DFT results

HSE06 hybrid DFT gives a Ru_Ir⁰ center (site 3 of 3) in RuIr₃ intermetallic (C2/m) (in the iridium-rich limit, using a cell of 32 atoms) (remark: doubtful: it includes the strain energy of another functional's geometry) a ΔEf of 0.15 eV.
DFT (PBEsol) gives a film, in (100) orientation, of HfVGa intermetallic (~9 Å thick, indexed on the ordered crystal's axes) a calculated E_gap of 0.00 eV.
HSE06 hybrid DFT predicts that a (001) slab of cesium titanium telluride CsTiTe₂ (C2/c) (8.8 Å thin film) has a CBM depth below vacuum of 3.72 eV.
PET-MAD-S 1.6+D3(BJ) (machine-learned potential) gives Na₄H₄Cl₅F₃ (Cm) an average volume per atom of 16.9 Å3/atom.
r²SCAN+SOC gives a neutral Ge-on-Sn antisite (site 4 of 5) in Sn5Ge2Si5 (P3m1) (36-atom cell, from the pure elements) (remark: doubtful: it includes the strain energy of another functional's geometry) a ΔEf of -0.13 eV.
DFT (PBEsol) predicts that a S_O center (site 3 of 4) in K₆CuSi₂O₈ (P1̄) (6.25% S-doped) has a total spin moment ms of the cell of 2 μ_B and a largest local spin magnetic moment μ_spin of 0.538 μ_B.
N12 predicts that PtSn₄ intermetallic (Ccce) (remark: doubtful) has a density of states N(E) averaged over approximately EF ± 0.4 eV of 0.400 states/eV per atom.
r2SCAN meta-GGA predicts that Ti₃MoPt intermetallic (Cmcm) has a heat of formation of -0.58 eV per atom.
HSE06 hybrid DFT predicts that a (110) slab of vanadium molybdenum silicide V₂MoSi (Ama2) (3.8 Å thin film) (remark: doubtful: it includes the strain energy of another functional's geometry) has a surface formation energy of 2.79 J m-2.
r2SCAN meta-GGA predicts that a neutral Pt vacancy (site 3 of 3) in Pt5Sn (C2/m) (36-atom cell) has an average outward breathing displacement of the defect's nearest neighbours of -0.071 Å and a maximum host-atom displacement Δr_max of 0.156 Å.
DFT (PBEsol) predicts that the (110) surface of MgHgSe2 (I-42d) (8.5 Å film) has an ionization potential (IP) of 5.86 eV.
r2SCAN meta-GGA gives a V_In⁰ center in Zr₂PtPdCu₂In₂ (P4̄m2) (32-atom host supercell) an average outward breathing displacement of the defect's nearest neighbours of -0.652 Å and a maximum host-atom displacement Δr_max of 1.291 Å.
HSE06 hybrid DFT gives a S_P center (next to 1 P and 3 Pd) in palladium gold phosphide Pd₃AuP₈ (R3̄) (6.25% S-doped) a density of states N(E) averaged over approximately EF ± 0.4 eV of 0.315 states/eV per atom.
DFT (PBEsol) gives a (001) film of Ca3Ni4In4 (about 8 Å thick (on the ordered crystal's own axes)) a work function Φ of 4.15 eV.
DFT (PBEsol) gives a Sc_Ba center (12-fold site) in barium niobium oxide Ba₂Nb₂O₇ (P2₁) (1 of 8 replaced) (remark: doubtful: it relaxed to a cell whose proportions differ from the given one's by over 8%) a total spin moment ms of the cell of 0.333 μ_B and a largest local spin magnetic moment μ_spin of 0.038 μ_B.
PET-OMat-S (machine-learned potential) predicts that a V_N⁰ center (site 3 of 4) in B₃N₂As (P3m1) (vs. pure elements, 48 atoms/cell) has a ΔEf of 5.63 eV.
BEEF-vdW predicts that Ga substituting for Sn (site 2 of 2) in CuSn2Sb3 (Cc) (1 in 12) (remark: doubtful: it includes the strain energy of another functional's geometry) has a substitution energy E_sub of -0.27 eV.
DFT (PBEsol) predicts that an In_Ga center in Ga₂Al intermetallic (P4/mmm) (1 of 36 replaced) has a density of states N(E) averaged over approximately EF ± 0.4 eV of 0.386 states/eV per atom.
r2SCAN meta-GGA predicts that the (11-20) surface of BaZn2Al (R-3m) (4.4 Å film) has a surface formation energy of 0.71 J m-2.
vdW-DF-C09 gives an Ir_Co center in MnCo₂Al intermetallic (Fm3̄m) (1 of 16 replaced) a density of states N(E) averaged over approximately EF ± 0.4 eV of 0.684 states/eV per atom, a spin polarisation of the electronic states near the Fermi level of 70.10 %, a total spin moment ms of the cell of 32.22 μ_B and a largest local spin magnetic moment μ_spin of 2.535 μ_B.
DFT (PBEsol) gives a V_Ni⁰ center in nickel selenide Ni₂Se₃ (R3̄c) (in the nickel-rich limit, using a cell of 30 atoms) a ΔEf of 1.13 eV.
HSE06 hybrid DFT gives a P_Se center (site 2 of 3) in Na₂GeSe₃ (P2₁/c) (1 of 12 replaced) a calculated widest band gap in the vicinity of the Fermi level of 1.383 eV, a calculated energy separation between the highest filled and lowest empty states of 1.383 eV, a total spin moment ms of the cell of 1 μ_B and a largest local spin magnetic moment μ_spin of 0.421 μ_B. Experiment gives undoped Na2GeSe3 (P21/c) a band gap of 2.6 eV (absorption edge in optical transmission).
BEEF-vdW predicts that an In_Mg center (12-fold site) in Mg₂Rh intermetallic (P6̄2m) (1 of 18 replaced) has a density of states N(E) averaged over approximately EF ± 0.4 eV of 0.354 states/eV per atom.
SCAN predicts that a Te_Pb⁰ center (site 7 of 7) in Pb₇S₅SeTe (Imm2) (28-atom host supercell) has a calculated widest band gap in the vicinity of the Fermi level of 0.231 eV and a calculated energy separation between the highest filled and lowest empty states of 0.231 eV.
r2SCAN meta-GGA gives a V_Mg⁰ center (next to 1 Cu, 2 Ir, 5 La and 4 Mg) in Mg₄La₂IrCu intermetallic (Amm2) (24-atom host supercell) a density of states N(E) averaged over approximately EF ± 0.4 eV of 0.616 states/eV per atom.
HSE06 hybrid DFT gives the (100) surface of Hf2PtSi2 (P4/mbm) (12.6 Å film) a calculated E_gap of 0.00 eV.
HSE06 hybrid DFT predicts that a (001) slab of Fe₄Zn₃ intermetallic (I4/mmm) (10.0 Å thin film) has a calculated E_gap of 0.00 eV.
r2SCAN meta-GGA gives a (112̄0) slab of Ag₂AuIn intermetallic (P3m1) (6.0 Å thin film) (remark: doubtful) a density of states N(E) averaged over approximately EF ± 0.2 eV of 0.350 states/eV per atom.
PET-OMat-S (machine-learned potential) predicts that V₃Mn₂Fe intermetallic (P4/mmm) has a K0 of 215 GPa.
HSE06 hybrid DFT predicts that a (100) slab of Cu₇Al₃ intermetallic (C2/m) (12.8 Å thin film) has a calculated E_gap of 0.00 eV.
r2SCAN meta-GGA gives a V_N⁰ center (next to 2 Al and 2 Ga) in Ga₃Al₅N₄P₄ (Pm) (vs. pure elements, 32 atoms/cell) a ΔEf of 3.19 eV.
HSE06 hybrid DFT gives Ba₂MgPd₄In₃ intermetallic (C222) a density of states N(E) averaged over approximately EF ± 0.4 eV of 0.444 states/eV per atom.